First-principles data

compound  space group  case  theory  result  lab value
tellurium(IV) oxide  Fdd2  -  r²SCANh  computed smallest valence-to-conduction band gap at the same k-point 5.173 eV  TeO2 (alpha-TeO2 (paratellurite), P41212): smallest direct gap = 3.79 eV (powder, diffuse reflectance spectroscopy)
Ag3NbS2TeSe  Cm  -  PBEsol  computed smallest valence-to-conduction band gap at the same k-point 1.711 eV  -
ordered Sc0.5Ga0.5N  C2/m  at the lattice parameters of ScInN2  TASK  computed smallest valence-to-conduction band gap at the same k-point 1.880 eV  -
Cs2KZrOCl5  I4mm  -  RS-DDH  computed smallest valence-to-conduction band gap at the same k-point 6.920 eV  -
BaSrScNbO6  Cm  -  PBEsol  computed smallest valence-to-conduction band gap at the same k-point 2.972 eV  -
In2Al3Sb4As  R3m  -  HSE06  computed smallest valence-to-conduction band gap at the same k-point 0.563 eV; hole effective mass (harmonic mean over directions) 0.162 m_e  -
zinc tin diarsenide  P-4m2  at the lattice parameters of ZnSnP2  HSEsol  computed smallest valence-to-conduction band gap at the same k-point 0.929 eV  unstrained ZnSnAs2 (I-42d): band gap = 0.7 eV (polycrystal, thermal gap from Arrhenius slope of high-temperature conductivity)
Al2SnSe  I-42d  -  HSE06  computed smallest valence-to-conduction band gap at the same k-point 1.619 eV  -